HSE12s run on Cu₂CdTiS₂Te₂ (space group Fmm2), under 2 GPa finished: theoretical direct band gap = 1.198 eV
r²SCAN run on MgZn₂O₃ (space group Pmn2₁) (remark: without LO-TO splitting) finished: top zone-centre optical mode = 609 1/cm
r²SCAN run on Y₂Ir₃Zn (space group R3̄m) finished: ρ_0λ along c = 13.38 10⁻¹⁶ Ω m²
r²SCAN run on ScAl₃N₄ (space group P3m1), biaxially strained by -0.5% in the (0001) plane (remark: without LO-TO splitting) finished: top zone-centre optical mode = 830 1/cm
HSE run on Mg₂PtAg (space group Fm3̄m) finished: DOS near E_F (about ±0.2 eV) = 0.272 states/eV per atom, mean Fermi velocity ⟨v_F⟩ = 12.31 10⁵ m/s
SCAN+rVV10 run on ScInN₂ (space group Pmma) finished: hole effective mass (harmonic mean over directions) = 0.746 m_0
HISS run on monoclinic NiTi, +2% [100] uniaxial strain finished: theoretical E_g = 0.00 eV; vs experiment: unstrained NiTi (martensite, P21/m): band gap 0 eV (metallic, no gap)
r²SCAN run on ZrNbSe4 (space group I-4m2), -0.5% uniaxial strain along [001] finished: strain energy per atom = 0.086 meV/atom, stress along the uniaxial loading direction (positive for tension) = -0.314 GPa
r²SCAN run on Y3Ir2Pd (space group P4/mmm) finished: phonon-limited electrical resistivity ρ_c at 300 K = 8.550 uOhm cm, electron mean free path λ (300 K) = 13.12 nm
TM run on Ta2NbWSe6 (space group R3) finished: atomic volume = 19.9 Å³/atom
r²SCAN run on CsMg₄Sb₃ (space group P4/mmm) finished: lowest optical phonon frequency at Γ (imaginary shown as negative) = 39.31 1/cm, mean electronic dielectric constant ε_∞ = 7.408, directionally averaged long-wavelength refractive index = 2.722
PET-MAD-S 1.6 (machine-learned potential) run on HfVN₂ (space group P6̄) finished: atomic volume = 10.2 Å³/atom
TM run on vacancy-ordered double perovskite Rb₂SnCl₆ finished: theoretical direct band gap = 2.656 eV; vs experiment: optical gap 4.42 eV (powder, diffuse reflectance)
HSE run on BaAu₂SiTe₃Se (space group P1), -1.6% [100] uniaxial strain finished: atomic volume = 32.5 Å³/atom
PET-MAD-S 1.6 (machine-learned potential) run on TiPd₂ (space group I4/mmm), -3% [001] uniaxial strain finished: atomic volume = 15.1 Å³/atom
r2SCAN+SOC run on CsYCdCl₆ (space group P312) finished: ΔE_f = -2.18 eV per atom
GAM run on LiTiTe₂ (space group P3̄m1), with the lattice vectors of LiScTe₂ finished: lowest optical phonon frequency at Γ (imaginary shown as negative) = 75.60 1/cm
r²SCAN run on Zn2Ga3InO8 (space group R-3m) finished: electron effective mass = 0.25 m_0
GGA-PBEsol run on BaSr2SnO (space group P4/mmm) finished: incompressibility = 46 GPa
GGA-PBEsol run on GaN (space group R3m), biaxially strained by -0.8% in the (0001) plane finished: static k value = 10.3; vs experiment: unstrained GaN (2H, P63mc): static permittivity 8.9
r²SCAN run on Ga₇Sb₅As₂ (space group R3m) finished: ΔE_f = -0.27 eV per atom
GGA-PBEsol run on MgNbIrZn (space group F-43m) finished: v_L (polycrystal) = 4.965 km/s, aggregate shear-wave velocity V_S = 2.438 km/s, θ_D from the mean sound velocity = 327.6 K
r2SCAN+D3(BJ) run on ZrS₂ (space group R3̄m), biaxially strained by -0.5% in the (0001) plane finished: theoretical E_g = 1.22 eV; vs experiment: unstrained ZrS2 (phase not stated): band gap 1.7 eV (bulk)
r²SCAN run on Na2AgAsO4 (space group I-4) (remark: without LO-TO splitting) finished: top zone-centre optical mode = 783 1/cm